Calculated properties

Within r2SCAN+D3(BJ)-ATM, P substituting for Te in Ga₃InTeSe₃ (space group P3m1) (biaxially strained by -0.75% in the ordered crystal's own (0001) plane, 1 out of 4) (remark: doubtful) is found to have a substitution energy E_sub of 0.9 eV.

A free-standing 2D crystal of MoWS₂Se₂ (space group Pm) (2L) was studied in PBE+D3(BJ), where its CBM depth below vacuum equals 4.0 eV.

MgZn2HgTe4 (space group I-42m) was studied in PBEsol, where its density ρ equals 5.855 g/cc, its mean nearest-neighbor separation equals 2.677 Å, its a equals 6.221 Å, its unit cell dimension c equals 12.70 Å, its average nearest-neighbor distance around Zn (CN = 4) equals 2.641 Å and its average nearest-neighbor distance around Hg (CN = 4) equals 2.807 Å.

Experimentally, Si0.5Ge0.5 (alloy, amorphous) has an optical gap of 1.45 eV (film, hydrogenated a-Si,Ge:H, about 50 at.% Ge, glow discharge, Tauc plot). Within GFN1-xTB (tight binding), SiGe (space group R3m) is found to have a theoretical maximum bandgap in the neighbourhood of the Fermi energy of 0.306 eV and a theoretical energy gap between occupied and unoccupied states of 0.306 eV.

Within PBEsol, Sb substituting for Te in wurtzite MgTe (space group P63mc) (1 in 18) is found to have a total spin magnetic moment of the cell of 0.998 μ_B and a maximum local spin moment of 0.219 μ_B.

Within PBEsol, AlIn₃O₆ (space group R3) is found to have an a of 5.332 Å, a unit cell dimension c of 14.06 Å, a density ρ of 6.724 g/cc, a mean nearest-neighbor separation of 1.996 Å and an average nearest-neighbor distance around In (CN = 6) of 2.191 Å.

SnGe3Si8 (space group Cm) was studied in GFN1-xTB (tight binding), where its compression modulus equals 78 GPa.

Within PBE, ZnCdMgO₃ (space group P3̄m1) is found to have an a of 3.133 Å and a unit cell dimension c of 15.61 Å.

A free-standing 2D crystal of Ta₃Te₂S₄ was studied in PBEsol (remark: doubtful: the cell and its end members may not have kept one structure), where its mixing enthalpy ΔH_mix with respect to TaS₂ and TaTe₂ in the same 2D structure equals 9.697 meV atom⁻¹.

Within PBE+D3(BJ), ZrHfBr₄Cl₄ (space group P2) (remark: doubtful) is found to have an orientationally averaged effective hole mass (harmonic average) of 1.637 m0.

an Al₂YN₃(101̄0) slab (space group P3̄m1) (d_slab = 13.4 Å) was studied in BLYP, where its theoretical band-gap energy equals 0.2 eV.

Within GLLB-SC, half-Heusler SnPdTi is found to have a theoretical band-gap energy of 0.6 eV.

Within HSE03, InScY₂N₄ (space group C2/m) is found to have a theoretical minimum direct energy gap of 2.237 eV.

Within PW91, the (11-20) surface of TaVC (space group P3m1) (7.6 Å film) is found to have a DOS near EF (about ±0.2 eV) of 0.793 states/eV per atom.

Bi substituting for Zn in ZnGaInO₄ (space group R3m) (sublattice concentration 1/4) was studied in PBEsol, where its substitution energy E_sub equals 2.6 eV.

Within WC, SnGeSi₄ (space group Cm) (remark: doubtful: the gap is so narrow that the bands may be inverted) is found to have an orientationally averaged effective hole mass (harmonic average) of 0.159 m0.

The (110) surface of GeSe2 (space group I-42d) (8.5 Å film) was studied in HSE06, where its CBM depth below vacuum equals 4.4 eV.

Al₄InSb₅ (space group R3m) was studied in revPBE (remark: doubtful: it includes the strain energy of another functional's geometry), where its heat of formation equals -0.2 eV/atom.

Within MACE-MPA-0 (machine-learned potential), Sn₂Ni₃Sb₂ (space group C2/m) is found to have a compression modulus of 92 GPa.

A neutral vacant Ga site (site 1 of 3) in AlGa₃N₂P₂ (space group P3m1) (32-atom host supercell, chemical potentials taken from the elemental phases) was studied in PET-OMAD-S (machine-learned potential), where its E_form equals 2.1 eV.

an Al₃Cu(010) slab (space group C2/m) (d_slab = 8.3 Å) was studied in PBEsol, where its WF equals 4.1 eV.

Within PBE, Hf substituting for Zr in Zr₂CN (space group R3̄m) (7.14% Hf substitution) is found to have an a of 3.287 Å, a unit cell dimension c of 16.14 Å, an average bond length at the dopant site (6 nearest neighbors) of 2.304 Å and a change in average atomic volume of -0.276 %.

Within SevenNet-0 (machine-learned potential), BiLa₄Sb (space group I4mm) (remark: without LO-TO splitting) is found to have a highest Γ-point phonon frequency of 107 1/cm.

a ZnHgCdS₃(010) slab (space group Cm) (d_slab = 4.1 Å) was studied in PBE, where its theoretical band-gap energy equals 1.9 eV.

Within PBE+D3(BJ), a free-standing 2D crystal of Sn₂S₃Se (space group Pm) (2L) (remark: doubtful) is found to have a CBM depth below vacuum of 5.1 eV.

Within PBEsol, a TaVO₄(010) slab (space group Cmmm) (d_slab = 13.3 Å) is found to have a magnetization M of 0.3 μB per atom.

A free-standing 2D crystal of GeTiO₃ was studied in HSE06, where its CBM depth below vacuum equals 3.6 eV.

Within PBEsol, the (10-10) surface of NiAs-type CrTe (space group P63/mmc) (10.5 Å film) is found to have a surface energy per unit area of 0.6 J/m².

Experimentally, ZnMgO2 (alloy, P63mc) has a band gap of 4.5 eV (film). a ZnMgO₂(110) slab (space group P4/mmm) (d_slab = 12.6 Å) was studied in HSE06@PBE, where its theoretical band-gap energy equals 3.2 eV.

Within LDA, the (0001) surface of CoNi3 (space group P63/mmc) (6.0 Å film) is found to have a DOS near EF (about ±0.2 eV) of 1.568 states/eV per atom, a DOS spin polarization near EF of -71.76 % and a maximum local spin moment of 1.801 μ_B.

A neutral Cu-on-Sb antisite defect in CuMg₆Sb (space group Amm2) (32-site supercell) was studied in LDA, where its DOS near EF (about ±0.4 eV) equals 0.364 states/eV per atom.

Mg substituting for Si (site 5 of 9) in GeSi₃ (space group P3m1) (sublattice concentration 1/27) was studied in PBE (remark: doubtful: the moment doesn't fit the electron count, so bands are partly filled on this k-mesh), where its total spin magnetic moment of the cell equals 0.875 μ_B and its maximum local spin moment equals 0.053 μ_B.